B1 gadolinium nitride, at p = 12 GPa
functional: PBEsol
V/N: 14 A^3/atom
experimental value: GdN (Fm-3m) at ambient pressure: volume = 15.62 Å³/atom (diffraction)

TaTi2C2Si (#187), -0.8% uniaxial strain parallel to [11-20]
functional: LDA
V/N: 12 A^3/atom

Ga (Fm-3m)
functional: r2SCAN
V/N: 18 A^3/atom
experimental value: Ga (Cmcm): volume = 18.68 Å³/atom (257 K, diffraction)

GaAlN2 (P3m1)
functional: PBE
V/N: 11 A^3/atom

Ga4In3Sb7 (#160)
functional: PBEsol
V/N: 31 A^3/atom

ErTiFe11 (Imm2)
functional: PBE
V/N: 13 A^3/atom

Eu6Zn15Al8Si (#225)
functional: PBE+U
V/N: 20 A^3/atom

CuC5As3H4S (#4), at p = 4 GPa
functional: r2SCAN+rVV10
V/N: 12 A^3/atom

Y3Ni13B2 (#191)
functional: PBEsol
V/N: 12 A^3/atom

TiNbN2 (I41/amd)
functional: PET-OMAD-S (machine-learned potential)
V/N: 10 A^3/atom

TiPdPt2Si3Ge (#6), -0.75% uniaxial strain parallel to [001]
functional: PET-OMat-S (machine-learned potential)
V/N: 16 A^3/atom

NbMo (#65)
functional: LDA
V/N: 16 A^3/atom

CoCuSbP (#156)
functional: LDA
V/N: 15 A^3/atom

InAlPAs (R3m)
functional: PBEsol
V/N: 24 A^3/atom

TaPtSi (#216)
functional: PBEsol
V/N: 18 A^3/atom

Ga4Al4P3As5 (Pm), -0.8% uniaxial strain along [010]
functional: GFN1-xTB (tight binding)
V/N: 22 A^3/atom

Ga4P2AsSb (Amm2), -1.5% uniaxial strain along [100]
functional: PBE
V/N: 24 A^3/atom

AgGaOTe (#160), at p = 4 GPa
functional: MACE-MPA-0 (machine-learned potential)
V/N: 18 A^3/atom

cubic perovskite FeBiO3
functional: PBEsol
V/N: 11 A^3/atom
experimental value: FeBiO3 (R3c): volume = 12.40 Å³/atom (10 K, diffraction)

6H-zinc sulfide (#186), +0.8% biaxial strain parallel to (0001)
functional: PBEsol
V/N: 19 A^3/atom
experimental value: unstrained ZnS (16-layer polytype, P63mc): volume = 19.78 Å³/atom (diffraction)

Hg5Se4Te (#44)
functional: PBEsol
V/N: 30 A^3/atom

SnGeTe2 (#31), -1.5% biaxial strain parallel to (010)
functional: rVV10
V/N: 31 A^3/atom

rosiaite-type strontium metaantimonate, -1% uniaxial strain parallel to [0001]
functional: PBE+D3(BJ)
V/N: 15 A^3/atom
experimental value: unstrained SrSb2O6 (P-31m): volume = 14.35 Å³/atom (294 K, diffraction)

GeSi4C5 (Cm), +1.5% uniaxial strain along [010]
functional: GFN1-xTB (tight binding)
V/N: 12 A^3/atom